First-principles data

Crystal  Symmetry  experimental value  Method  Result
Sc3FeCo8  R3m  -  r²SCAN  saturation magnetisation μ_0M_s 0.98 T; spin polarization ratio at the Fermi level -66 %
Tl3Mn2ZrTe6  C2/m  -  r2SCAN+rVV10  saturation magnetisation μ_0M_s 0.30 T; spin polarization ratio at the Fermi level 82 %
BiMnO3  C2/c  saturation moment per atom = 0.72 μB (monoclinic distorted perovskite, ceramic, 5 K, magnetometry)  r2SCAN+U  saturation magnetisation μ_0M_s 0.75 T
LiFeBO3  P1  -  r2SCAN+U  saturation magnetisation μ_0M_s 0.26 T
Ag2Cu2F7  C2/m  -  r2SCAN+U  saturation magnetisation μ_0M_s 0.17 T; spin polarization ratio at the Fermi level -100 %
TiCo4Zn  F-43m  -  r²SCAN  saturation magnetisation μ_0M_s 0.88 T; spin polarization ratio at the Fermi level -55 %
MgInCr4Se8  F-43m  -  r²SCAN  saturation magnetisation μ_0M_s 0.47 T; spin polarization ratio at the Fermi level 91 %
Na3Cd2ZrO6  C2/m  -  r²SCAN  saturation magnetisation μ_0M_s 0.076 T; spin polarization ratio at the Fermi level -100 %
ScNi7  Fm-3m  -  r²SCAN  saturation magnetisation μ_0M_s 0.43 T; spin polarization ratio at the Fermi level -57 %
Ti2CoIr  P4/mmm  -  r²SCAN  saturation magnetisation μ_0M_s 0.36 T; spin polarization ratio at the Fermi level 67 %
KCoMn2Br8  P2/m  -  r2SCAN+U+rVV10  saturation magnetisation μ_0M_s 0.21 T; spin polarization ratio at the Fermi level 100 %
Co2Pd9Au  P4/mmm  -  r²SCAN  saturation magnetisation μ_0M_s 0.48 T; spin polarization ratio at the Fermi level -53 %
C26H20MnN10O4S2  P-1  -  r2SCAN+rVV10  saturation magnetisation μ_0M_s 0.088 T
RbCuMnBr6  C2  -  r2SCAN+U+rVV10  saturation magnetisation μ_0M_s 0.20 T
Fe4Ni15Pt  P4/mmm  -  r²SCAN  saturation magnetisation μ_0M_s 1.25 T; spin polarization ratio at the Fermi level -57 %
Mn4GeS8  R-3m  -  r²SCAN  saturation magnetisation μ_0M_s 0.66 T; spin polarization ratio at the Fermi level 97 %